{"compound": "HgScCsF6", "space_group": "P312", "method": "DSH", "calculated largest eigenvalue gap in the neighborhood of the Fermi level [eV]": 9.269, "calculated HOMO-LUMO energy gap ΔEHL [eV]": 9.269}
{"compound": "diarsenic tritelluride", "system": "two-dimensional structure", "method": "r2SCAN", "calculated largest eigenvalue gap in the neighborhood of the Fermi level [eV]": 0.712, "calculated HOMO-LUMO energy gap ΔEHL [eV]": 0.712}
{"compound": "Sr4LiB3N6", "space_group": "Im-3m", "system": "neutral N vacancy, periodic cell with 28 atoms", "method": "optB88-vdW", "calculated largest eigenvalue gap in the neighborhood of the Fermi level [eV]": 2.268, "calculated HOMO-LUMO energy gap ΔEHL [eV]": 0.000}
{"compound": "NbLi5O5", "space_group": "C2/c", "system": "neutral O vacancy (site 3 of 3), periodic cell with 44 atoms", "method": "vdW-DF-cx", "calculated largest eigenvalue gap in the neighborhood of the Fermi level [eV]": 2.647, "calculated HOMO-LUMO energy gap ΔEHL [eV]": 0.921}
{"compound": "ZnKP", "space_group": "P6_3/mmc", "system": "substitutional Sn on the P site, substitution level 1/8", "method": "r2SCAN", "remark": "doubtful: the moment doesn't fit the electron count, so bands are partly filled on this k-mesh", "calculated largest eigenvalue gap in the neighborhood of the Fermi level [eV]": 0.416, "calculated HOMO-LUMO energy gap ΔEHL [eV]": 0.000}
{"compound": "Sr2HFCl2", "space_group": "P-4m2", "system": "substitutional I on the Cl site, substitution level 1/16", "method": "HSE06", "calculated largest eigenvalue gap in the neighborhood of the Fermi level [eV]": 5.440, "calculated HOMO-LUMO energy gap ΔEHL [eV]": 5.440}
{"compound": "NiBaSe2O8", "space_group": "R-3", "method": "DD-RSH-CAM", "calculated largest eigenvalue gap in the neighborhood of the Fermi level [eV]": 7.345, "calculated HOMO-LUMO energy gap ΔEHL [eV]": 7.345, "maximum atom-resolved spin moment [Bohr magnetons]": 1.867}
{"compound": "InAl9Sb10", "space_group": "P1", "system": "Ti substituting for Al (site 9 of 9), 1 in 18", "method": "DD-RSH-CAM", "calculated largest eigenvalue gap in the neighborhood of the Fermi level [eV]": 1.297, "calculated HOMO-LUMO energy gap ΔEHL [eV]": 1.297, "total magnetic moment per cell [Bohr magnetons]": 1, "maximum atom-resolved spin moment [Bohr magnetons]": 0.985}
{"compound": "Zn3HgTe4", "space_group": "R3m", "method": "r²SCAN+D4", "calculated largest eigenvalue gap in the neighborhood of the Fermi level [eV]": 0.841, "calculated HOMO-LUMO energy gap ΔEHL [eV]": 0.841}
{"compound": "rhombohedral bismuth iron oxide", "method": "r²SCAN0", "calculated largest eigenvalue gap in the neighborhood of the Fermi level [eV]": 4.676, "calculated HOMO-LUMO energy gap ΔEHL [eV]": 4.676, "maximum atom-resolved spin moment [Bohr magnetons]": 4.156, "experimental value": "ordered moment 3.9 μB (for Fe, give or take 0.2, including the spin that spreads onto neighbouring oxygen, at 5 K, by inelastic neutron scattering, on a single crystal)"}
{"compound": "BiIn3Se6", "space_group": "P21/m", "method": "DD-r²SCANH", "calculated largest eigenvalue gap in the neighborhood of the Fermi level [eV]": 1.859, "calculated HOMO-LUMO energy gap ΔEHL [eV]": 1.859}
{"compound": "AgNCO", "space_group": "P2_1/m", "method": "HSE06", "calculated largest eigenvalue gap in the neighborhood of the Fermi level [eV]": 4.329, "calculated HOMO-LUMO energy gap ΔEHL [eV]": 4.329}
{"compound": "SnCd4GeO8", "space_group": "F-43m", "system": "neutral antisite Ge on the Sn sublattice, periodic cell with 56 atoms", "method": "TASK", "calculated largest eigenvalue gap in the neighborhood of the Fermi level [eV]": 1.862, "calculated HOMO-LUMO energy gap ΔEHL [eV]": 1.862}
{"compound": "2H-barium nickel trioxide", "space_group": "P6_3/mmc", "system": "substitutional Rb on the Ba site, substitution level 1/6", "method": "r2SCAN", "calculated largest eigenvalue gap in the neighborhood of the Fermi level [eV]": 1.680, "calculated HOMO-LUMO energy gap ΔEHL [eV]": 0.000}
{"compound": "Mn2La3Sb3O14", "space_group": "R-3m", "system": "substitutional Ga on the Mn site (8-fold site), substitution level 1/4", "method": "r2SCAN", "calculated largest eigenvalue gap in the neighborhood of the Fermi level [eV]": 0.665, "calculated HOMO-LUMO energy gap ΔEHL [eV]": 0.000}
{"compound": "Sn3Si13", "space_group": "Pm", "method": "HSEsol", "calculated largest eigenvalue gap in the neighborhood of the Fermi level [eV]": 0.382, "calculated HOMO-LUMO energy gap ΔEHL [eV]": 0.382}
{"compound": "Mg2Cd3Se3Te2", "space_group": "Cm", "method": "r²SCAN+D3(BJ)", "calculated largest eigenvalue gap in the neighborhood of the Fermi level [eV]": 0.848, "calculated HOMO-LUMO energy gap ΔEHL [eV]": 0.848}
{"compound": "Al2Ga3As5", "space_group": "I-4m2", "method": "vdW-DF3-opt2", "calculated largest eigenvalue gap in the neighborhood of the Fermi level [eV]": 0.816, "calculated HOMO-LUMO energy gap ΔEHL [eV]": 0.816, "experimental value": "Al0.40Ga0.60As (alloy, F-43m): band gap 1.92 eV (film, 296 K, band-edge photoluminescence peak energy, composition by AES)"}
{"compound": "α-MoO3", "space_group": "Pnma", "method": "SCAN0", "calculated largest eigenvalue gap in the neighborhood of the Fermi level [eV]": 4.256, "calculated HOMO-LUMO energy gap ΔEHL [eV]": 4.256, "experimental value": "band gap 2.9 eV (crystalline)"}
{"compound": "thortveitite-type Sc2Ge2O7", "space_group": "C2/m", "system": "V substituting for Ge, 12.5% V", "method": "HISS", "calculated largest eigenvalue gap in the neighborhood of the Fermi level [eV]": 4.301, "calculated HOMO-LUMO energy gap ΔEHL [eV]": 4.301, "total magnetic moment per cell [Bohr magnetons]": 1, "maximum atom-resolved spin moment [Bohr magnetons]": 0.800}
{"compound": "cryolite-type sodium hexafluoroscandate", "method": "r2SCAN", "calculated largest eigenvalue gap in the neighborhood of the Fermi level [eV]": 7.954, "calculated HOMO-LUMO energy gap ΔEHL [eV]": 7.954}
{"compound": "Ga4In2Te3S3", "system": "two-dimensional structure", "method": "HSEsol", "calculated largest eigenvalue gap in the neighborhood of the Fermi level [eV]": 2.089, "calculated HOMO-LUMO energy gap ΔEHL [eV]": 2.089}
{"compound": "LiZrNiIn", "space_group": "F-43m", "method": "sX-LDA", "calculated largest eigenvalue gap in the neighborhood of the Fermi level [eV]": 0.216, "calculated HOMO-LUMO energy gap ΔEHL [eV]": 0.216}
{"compound": "BiSrLi", "space_group": "P4/nmm", "system": "substitutional Cd on the Li site, substitution level 1/8", "method": "HLE17", "calculated largest eigenvalue gap in the neighborhood of the Fermi level [eV]": 0.430, "calculated HOMO-LUMO energy gap ΔEHL [eV]": 0.000}